| crystal | symmetry | system | theory | remark | result | experiment |
|---|---|---|---|---|---|---|
| Cu₂InAlS₂Se₂ | P1 | external pressure of 6 GPa | SCAN0 | - | computed band gap 2.95 eV | - |
| ZrTiVN3 | P3m1 | -4.5% biaxial strain in the (11-20) plane, other dimensions held | PBEsol+DMFT | - | largest lasting moment of a d shell in the paramagnet 0.677 μB; largest instantaneous moment of a d shell 1.873 μB; mass enhancement of the quasiparticles 1.599 | - |
| MnBeSeTe | P3m1 | in the unit cell of ZnBeSeTe | PBEsol | - | net magnetic moment 1.19 μB per atom | - |
| NiTaF₆ | I4/mmm | - | PBEsol | - | lattice constant a 5.708 Å; lattice constant c 8.011 Å; density 4.500 g/cm³; mean distance to the nearest neighbour 1.946 Å | - |
| Rh₄Ni₃PtGe₄ | P4̄3m | external pressure of 12 GPa | vdW-DF-cx | - | density of states within about 0.4 eV of the Fermi level 0.425 states/eV per atom | - |
| Mn₆B₂Si | Immm | -2.4% isotropic strain within the (100) plane | r2SCAN | - | lattice constant a 6.779 Å; lattice constant b 6.596 Å; lattice constant c 7.320 Å; density 7.698 g/cm³; mean distance to the nearest neighbour 2.038 Å; shortest distance from Mn to its first shell of neighbours 2.019 Å | - |
| Ta₇Pd₆ | R3̄m | - | MACE-MPA-0 (machine-learned potential) | - | elastic constant C44 54.38 GPa; Poisson's ratio (Hill average) 0.349; longitudinal speed of sound in a polycrystal 4.787 km/s; transverse speed of sound in a polycrystal 2.306 km/s; elastic Debye temperature 302.1 K | - |
| Na₂LiWO₃H₃ | R3 | - | HSE06 | doubtful | hole mass (harmonic mean over directions) 8.176 m_e | - |
| CuMnO2 | P-1 | -1% uniaxial strain along [100] | vdW-DF2 | - | mean electron effective mass 1.17 electron masses | - |
| C₄H₆O₂S₂ | P1̄ | - | TASK | - | computed band gap 3.09 eV | - |
| CBr₃F₃Ge | C2/m | external pressure of 2 GPa | r2SCAN+D3(BJ) | - | mean electron effective mass 1.47 electron masses | - |
| orthorhombic tridymite (silicon dioxide) | C222₁ | +2.4% isotropic strain within the (010) plane | TM | - | volume 14.8 Å³ per atom | unstrained SiO2 (C2221): volume 15.08 Å³/atom (diffraction) |
| Fe₄Co₃Ni | I4/mmm | - | MACE-MPA-0 (machine-learned potential) | - | lowest optical phonon at the zone centre (negative if imaginary) 147.7 cm⁻¹ | - |
| SrCu₂PbSb₂ | P3̄m1 | - | LDA | without LO-TO splitting | highest zone-center phonon frequency 203 cm⁻¹ | - |
| KAuSe2O8 | P-1 | - | PBEsol | doubtful | mean electron effective mass 4.35 electron masses | - |
| Pb5Se3Te2 | R-3m | - | PBEsol | - | volume 30.3 Å³ per atom | - |
| WMo₂TiSe₈ | P3m1 | +3.6% uniaxial strain parallel to [112̄0] | GFN1-xTB (tight binding) | doubtful: it relaxed to a cell whose proportions differ from the given one's by over 8% | volume 19.9 Å³ per atom | - |
| GeSi₅ | P2/c | +1% isotropic strain within the (001) plane | GFN1-xTB (tight binding) | - | mean electron effective mass 0.31 electron masses | - |
| Al₂BN₂Sb | P3m1 | - | HSEsol | - | density of states within about 0.4 eV of the Fermi level 0.092 states/eV per atom | - |
| KLaSiSe₂S₂ | P2₁ | - | r2SCAN | - | mean electron effective mass 1.45 electron masses | - |
| magnesium metagermanate | R3 | -1.2% isotropic strain within the (0001) plane | HSE06 | - | volume 9.3 Å³ per atom | unstrained MgGeO3 (C2/c): volume 10.88 Å³/atom (293 K, diffraction) |
| SnPtS₄ | P3m1 | -3% isotropic strain within the (0001) plane | GW (G0W0@PBEsol) | - | computed smallest direct gap 2.324 eV | - |
| CaCuFeGe₂ | I4̄m2 | +1.2% isotropic strain within the (001) plane | SevenNet-l3i5 (machine-learned potential) | not the ground state | energy relative to the unstrained cell 1.501 meV/atom; mean in-plane stress, positive in tension 1.130 GPa | - |
| TaWNb2Si4Sb4 | I4mm | - | PBEsol | - | density of states within about 0.4 eV of the Fermi level 0.298 states/eV per atom; shear modulus (Hill average) 101.6 GPa; Young's modulus (Hill average) 249.2 GPa; elastic constant C11 317.5 GPa; elastic constant C12 45.08 GPa; elastic constant C13 90.95 GPa | - |
| ScMo5 | C2/m | - | MACE-MPA-0 (machine-learned potential) | - | bulk modulus 254 GPa | - |
| CePdSi | P6₃/mmc | - | SevenNet-0 (machine-learned potential) | - | volume 20.6 Å³ per atom | - |
| BaCaCu₈Sb₄ | C2/m | - | r2SCAN | - | density 6.898 g/cm³; mean distance to the nearest neighbour 2.666 Å; lattice constant a 8.598 Å; lattice constant b 8.549 Å; lattice constant c 8.071 Å; β of the conventional cell 107.9 ° | - |
| La₄GeP₂Se | Imma | - | PET-OMat-S (machine-learned potential) | - | volume 28.6 Å³ per atom | - |
| rock-salt NaCl | - | +2.25% isotropic strain within the (110) plane | LDA | - | mean electron effective mass 0.37 electron masses | - |
| BiSb₃S₂Se₂Te₂ | Pm | - | rev-vdW-DF2 | - | volume 29.1 Å³ per atom | - |
| Ti₂ZrRuN₄ | P6̄m2 | external pressure of 9 GPa | HSE06 | doubtful: the cell isn't fully relaxed | density of states within about 0.2 eV of the Fermi level 0.619 states/eV per atom | - |
| In₃Ga₄AlAs₈ | Pm | - | r2SCAN | - | shortest distance from In to its first shell of neighbours 2.585 Å; longest distance from In to its first shell of neighbours 2.638 Å | - |